* F6InScSn (P3, trigonal), sheet, 2-layer: HSE12s calculated direct band gap 3.146 eV
* Cl3RbSr (Pnma, orthorhombic), (001) facet, film thickness 11.4 Å: r2SCAN+SOC calculated direct band gap 5.330 eV
* Pd2Se6Te (P-31m, trigonal), (11-20) facet, film thickness 13.4 Å: HSE12s calculated direct band gap 0.943 eV
* ZrSe2I2 (C2/m): r2SCAN+SOC calculated direct band gap 1.373 eV
* Mg3Pb4Se7 (C2/m, monoclinic), (100) facet, film thickness 8.3 Å: HSE06 calculated direct band gap 1.404 eV
* CdNa2Se4Si (I-42m, tetragonal), (100) facet, film thickness 11.2 Å: r²SCAN calculated direct band gap 2.636 eV
* Sc2Te3 (scandium(III) telluride) (Immm, orthorhombic), (010) facet, film thickness 8.7 Å: HSE06 calculated direct band gap 1.438 eV
* Ba4SbBiO (I4mm), (100) surface, 5.2 Å film: r2SCAN+D4 calculated direct band gap 0.913 eV
* Hg3Zn2Se2Te3 (Cm), (010) surface, 8.7 Å film: HSEsol calculated direct band gap 1.630 eV
* Ca2MgO3 (Immm, orthorhombic): HSE06 calculated direct band gap 5.853 eV
* V2O5 (vanadium pentoxide) (P21/c, monoclinic): LDA calculated direct band gap 2.006 eV; vs lab value: V2O5 (Pmmn): smallest direct gap = 2.3 eV (powder, diffuse reflectance)
* KOTl (C2/m, monoclinic), (010) facet, film thickness 7.2 Å: PBEsol calculated direct band gap 1.435 eV
* KAt (Fm-3m): HSE06 calculated direct band gap 3.848 eV
* MgO6Ti3, (11-20) film, approximately 8 Å thick, indexed in the ordered unit cell, with N on the outermost O sites: PBEsol calculated direct band gap 1.233 eV
* CoPSe (cobalt phosphoselenide) (Pbca, orthorhombic), (001) facet, film thickness 11.1 Å: HSE06 calculated direct band gap 1.439 eV
* ordered Ga0.25Al0.75P0.75As0.25 (P3m1, trigonal), (11-20) facet, film thickness 9.7 Å: r2SCAN+D4 calculated direct band gap 2.160 eV
* ordered Mg0.4Cd0.6S0.8Se0.2 (Imm2, orthorhombic): HSE06 calculated direct band gap 2.612 eV
* ordered PtSe1.5Te0.5 (Pm, monoclinic), sheet, 2-layer: HSE12s calculated direct band gap 0.838 eV
* MgPbS3Sn (P3m1, trigonal), (11-20) facet, film thickness 5.9 Å: r²SCAN calculated direct band gap 0.613 eV
* ilmenite-type calcium stannate, (10-11) facet, film thickness 9.1 Å: HSE06 calculated direct band gap 3.819 eV
* CsCdAs (P4/nmm), (100) surface, 6.9 Å film: HSE06 calculated direct band gap 0.882 eV
* MgF2, (110) film, about 10 Å thick, with Cl for the outermost F: HSE06 calculated direct band gap 4.213 eV
* CsKNaP (P-3m1), (10-10) surface, 13.5 Å film: HLE16 (remark: doubtful: the gap is so narrow that the bands may be crossed or inverted) calculated direct band gap 0.036 eV
* ordered Zr0.5Ti0.5O2 (P-421m, tetragonal): HSE06 calculated direct band gap 4.038 eV; vs lab value: Zr0.5Ti0.5O2 (alloy, Pbcn): band gap = 3.65 eV (diffuse reflectance at room temperature)
* HgZnSe2 (Pna21), (100) surface, 10.7 Å film: HSE06 calculated direct band gap 1.671 eV
* RbBa2TaO5 (Immm): r2SCAN-L calculated direct band gap 3.478 eV
* BaAlSnH, (11-20) film, about 11 Å thick (on the ordered crystal's own axes): LDA calculated direct band gap 0.524 eV
* GeIn2S (I-42d, tetragonal), (110) facet, film thickness 8.5 Å: TASK calculated direct band gap 1.724 eV
* Ra2Si (Fm-3m, cubic): HSE12s (remark: doubtful: the gap is so narrow that the bands may be crossed or inverted) calculated direct band gap 0.314 eV
* Li2CN2 (lithium cyanamide) (I4/mmm, tetragonal), (100) facet, film thickness 3.7 Å: LDA calculated direct band gap 3.594 eV
* AlHRbSb (R3m, rhombohedral), (11-20) facet, film thickness 17.5 Å: sX-LDA calculated direct band gap 1.674 eV
* Mg3N3W (Cmcm, orthorhombic): HSE06 (remark: doubtful) calculated direct band gap 1.097 eV